Simulation summary

Compound; Symmetry; Case; Functional; Remark; Result; observed
monoclinic HfZrTi2Si8; Pm; (100) biaxial strain, ε = -1.6%; r2SCAN; -; "distance from Zr to its farthest first-shell neighbor 2.873 Å; lattice strain perpendicular to the (100) planes 1.001 %"; -
V2Fe3Ni3; Pmmm; -; PBEsol; doubtful; magnetic moment per atom 0.44 μB/atom; -
monoclinic indium(I) selenide; C2/m; -; r2SCAN; -; density of states within about 0.2 eV of the Fermi energy 0.148 states/eV per atom; -
Ti3Pd2PtIn3; P-62m; +2.4% uniaxial strain along [0001]; PBEsol; -; magnetic moment per atom 0.13 μB/atom; -
monoclinic Sn3Ge2Si7; Cm; -; GFN1-xTB (tight binding); -; cell volume per atom 24.2 Å³ per atom; -
orthorhombic tridymite (silica); C2221; shear strain of +1.8% between the [001] and [100] directions; N12; -; "elastic strain energy 0.026 meV per atom; τ_shear 0.354 GPa"; -
tetragonal calcium tungstate; I41/a; -; HSE06; -; calculated band gap 5.59 eV; -
triclinic C10H6Cl2N2S2; P-1; -; r²SCAN+D3(BJ); doubtful: the cell isn't fully relaxed; mh* (harmonic average over directions) 5.935 m_e; -
monoclinic C6H8Cl2N2Ni; P2/c; -; rMS-RPBEl; doubtful: it includes the strain energy of another functional's geometry; formation energy from the elements -0.16 eV per atom; -
K2NiF4-type Sr2CrO4; -; parallel spins; BLYP; -; magnetic moment per atom 0.28 μB/atom; -
Mo4Te7Se; Cm; -3.6% biaxial strain in the (100) plane; r²SCAN+rVV10; -; "a 29.38 Å; unit-cell edge length b 3.389 Å; c-axis lattice parameter 5.868 Å; theoretical density 7.866 g/cm³; average nearest-neighbor distance 2.655 Å; minimum first-shell distance around Te 2.696 Å"; -
tetragonal manganese distannide; I4/mcm; -; SCAN; -; magnetic moment per atom 0.80 μB/atom; -
triclinic In5SnAsP2Te; P1; -; MACE-MPA-0 (machine-learned potential); -; cell volume per atom 30.7 Å³ per atom; -
tetragonal ordered Sc2Te0.25Se0.75; I4mm; -; r2SCAN; -; cell volume per atom 23.2 Å³ per atom; -
tetragonal LuZrInAl; P4mm; fixed HfZrInAl cell; HSE06; -; "density of states within about 0.2 eV of the Fermi energy 0.615 states/eV per atom; average Fermi velocity 4.092 10⁵ m/s"; -
Cs2RhF6; P-3m1; -; PBEsol+SOC; -; "largest atomic spin magnetic moment 0.563 Bohr magnetons; largest orbital moment magnitude on any atom 0.361 Bohr magnetons"; -
hexagonal BaHSI; P63mc; -; SevenNet-0 (machine-learned potential); -; cell volume per atom 34.7 Å³ per atom; -
ScBr2I; C2/m; +2.4% biaxial strain in the (001) plane, other dimensions held; r2SCAN; -; mh* (harmonic average over directions) 0.941 m_e; -
Cd3Hg2SSe4; R3m; -; Stillinger-Weber (force field); -; "elastic tensor component C44 24.08 GPa; VRH Poisson's ratio 0.287; polycrystalline longitudinal elastic wave velocity vl 3.693 km s⁻¹; transverse sound velocity vt of the polycrystalline aggregate 2.019 km s⁻¹; Debye temperature from elastic wave velocities 222.7 K"; -
Co8NiAg; P3m1; +1% biaxial strain in the (11-20) plane; SevenNet-0 (machine-learned potential); -; "elastic strain energy 1.884 meV per atom; average of the two in-plane principal stresses (tension taken as positive) 2.543 GPa"; -
ReO3-type scandium fluoride; -; -2% uniaxial deformation along [110]; GW (G0W0 from LDA); -; calculated band gap 11.17 eV; -
rhombohedral BaTiP2; R-3m; -; OFR2; -; cell volume per atom 22.2 Å³ per atom; -
HfSnS2Se2; P2/m; -; LDA; -; incompressibility 47 GPa; -
orthorhombic oxygen difluoride; Pnma; at 8 GPa; rev-vdW-DF2; -; cell volume per atom 10.2 Å³ per atom; -
Ru; Im-3m; -; MACE-MPA-0 (machine-learned potential); -; cell volume per atom 14.5 Å³ per atom; Ru (P63/mmc): volume 13.57 Å³/atom (diffraction)
Zr5In3; Cmmm; -; PBEsol; -; Debye temperature from elastic wave velocities 273.2 K; -
trigonal thulium oxyselenide; P-3m1; -; HSE06; doubtful; calculated band gap 2.16 eV; -
orthorhombic U2O2Cl5; Cmmm; -; r2SCAN; -; magnetic moment per atom 0.33 μB/atom; -
Hf8Ru3Ni; P4/mmm; -; PET-OMat-S (machine-learned potential); -; cell volume per atom 18.5 Å³ per atom; -
δ-Pd2Al3; -; shear strain of +3.38% between the [0001] and [11-20] directions; BLYP; -; calculated band gap 0.00 eV; -
tetragonal BaSrZrTaO6; P42/mmc; -; GAM; doubtful: it includes the strain energy of another functional's geometry; total-energy difference E − E(ordered F-43m) -1.947 meV per atom; -
tetragonal Y5OSe4; I4/m; -; MACE-MPA-0 (machine-learned potential); -; "elastic tensor component C44 24.16 GPa; VRH Poisson's ratio 0.277; polycrystalline longitudinal elastic wave velocity vl 4.573 km s⁻¹; transverse sound velocity vt of the polycrystalline aggregate 2.541 km s⁻¹; Debye temperature from elastic wave velocities 299.8 K"; -